Simulation summary

formula, symmetry, case, measured, method, remark, result
In2Ga2P3As, Cmm2, -, -, MACE-MPA-0 (machine-learned potential), -, Debye characteristic temperature from elastic data 306.5 K
TiO2(B), C2/m, "(110) surface, 3.6 Å film", "TiO2 (rutile, P42/mnm): mean surface energy 2.2 J/m² (surface enthalpy)", Buckingham (force field), -, surface formation energy 1.11 J/m²
ordered Mg0.4Cd0.6Te, P1, -, "Mg0.4Cd0.6Te (alloy, F-43m): band gap 2.35 eV (film, 5 K)", HSE06@PBE, -, calculated largest energy gap near the Fermi level 1.691 eV; calculated electronic gap between occupied and empty levels 1.691 eV
NaNbSe2 (11-20), P63/mmc, film thickness 5.3 Å, -, GGA-PBEsol, -, average distance from each atom to its closest neighbor 2.609 angstrom; film thickness (nucleus to nucleus) 3.960 angstrom; min. internuclear distance 2.452 angstrom
TaWMo2S8, P3m1, "v_{S}[0] (site 2 of 8), supercell of 36 atoms", -, rev-vdW-DF2, -, average DOS within approximately ±0.4 eV of the Fermi level 0.223 states/eV per atom
B1 RbH, -, -, -, GGA-PBEsol, -, static relative permittivity 8.4
ordered Cd0.625Hg0.125Zn0.25Se, P3m1, "Sb_{Cd} (site 5 of 5), x_Sb = 6.67%", -, GGA-PBE, doubtful, total magnetic moment per cell 0.334 μ_B; highest spin moment of any atom 0.066 μ_B
Co2PtNi, Pmmm, -, -, GGA-PBEsol, -, K_0 244 GPa
ordered W0.5Mo0.5 (001), Pmmm, film thickness 6.7 Å, -, GGA-PBE, -, vacuum work function 4.74 eV
zincblende GaP (110), F-43m, film thickness 7.8 Å, "surface energy 0.94 J/m² ((110) face, fracture energy, fracture experiments)", WC, -, surface formation energy 0.85 J/m²
wurtzite BeO, -, -, formation enthalpy -610.9 kJ/mol (298 K), AM05, doubtful: it includes the strain energy of another functional's geometry, enthalpy of formation -2.67 eV per atom
TiTaAl4, Amm2, "(010) surface, 3.9 Å film", -, PET-MAD-S 1.6 (machine-learned potential), -, surface formation energy 1.95 J/m²
B2 IrAl, Pm-3m, -, -, GGA-PBE, doubtful, average DOS within approximately ±0.2 eV of the Fermi level 0.260 states/eV per atom
KNa4Ba, P-6m2, -, -, GGA-PBEsol, -, lattice constant a 7.196 angstrom; unit cell dimension c 12.02 angstrom
Sn6Ge5Si, P1, "H_{i}[0], supercell of 24 atoms", -, r²SCAN, -, greatest distance moved by any host atom 0.562 angstrom
antiperovskite Sc3AlC, Pm-3m, -, -, MACE-MPA-0 (machine-learned potential), -, volume 18.2 Å^3/atom
α-quartz SiO2, -, "Sb_{Si}, on 1 of 9 sublattice sites", -, GGA-PBE, -, total magnetic moment per cell 1 μ_B; highest spin moment of any atom 0.212 μ_B
FePd (11-20), R-3m, film thickness 4.1 Å, -, GGA-PBE, -, calculated band gap E_g 0.00 eV
YCu3Te3, R-3, "v_{Y}[0], 28-atom cell, chemical potentials of the pure elements", -, GGA-PBEsol, -, E_form 3.48 eV
MgHgS2, R3m, -, -, AM05, -, volume 24.5 Å^3/atom
orthorhombic ZnSiN2 (010), -, film thickness 9.5 Å, -, HSE06@PBE, -, calculated band gap E_g 3.82 eV
alpha-Fe, -, -, "volume 11.78 Å³/atom (298 K, diffraction)", r²SCAN, -, volume 11.9 Å^3/atom
ordered In0.5Ga0.5Te, P-6m2, "Cl_{Te} (next to 3 Ga), on 1 of 16 sublattice sites", -, PBE+D3, doubtful, total magnetic moment per cell 0.001 μ_B; highest spin moment of any atom 0.000 μ_B
Ta2NbGe3Si3, C2, "(001) surface, 6.7 Å film", -, GGA-PBE, -, calculated band gap E_g 0.00 eV
thortveitite-type Cd2As2O7 (110), -, film thickness 11.1 Å, -, GGA-PBE, -, E_vac − E_VBM 7.29 eV
BiTeI, P63mc, -, "BiTeI (P3m1): optical gap 0.46 eV (E parallel to c, possibly direct transition)", PBE+D3, -, calculated largest energy gap near the Fermi level 1.309 eV; calculated electronic gap between occupied and empty levels 1.309 eV
Li2CdSnS4, Pmn21, -, "volume 22.48 Å³/atom (296 K, diffraction)", GGA-PBE, -, volume 23.6 Å^3/atom
orthorhombic GeS, Pnma, -, "smallest direct gap 1.59 eV (single crystal, 295 K, photoreflectance)", LDA (VWN), -, calculated min. direct gap 1.087 eV
RuCoSi2, P4/mmm, -, -, GGA-PBEsol, -, K_0 258 GPa
Au3Cu, -, "slab cut parallel to the (111) plane, ~9 Å thick, outermost Au replaced by Ni", -, GGA-PBEsol, -, average distance from each atom to its closest neighbor 2.516 angstrom; height difference Δz between the highest and lowest atoms 6.480 angstrom; nearest-neighbour separation between a substitutional atom and the host film 2.495 angstrom
ordered Sc0.6Al0.4N, R-3m, -, -, GGA-PBE, -, lattice constant a 3.078 angstrom; unit cell dimension c 37.62 angstrom
K, -, "slab cut parallel to the (0001) plane, ca. 8 Å thick", -, PBE+SOC, -, vacuum work function 2.45 eV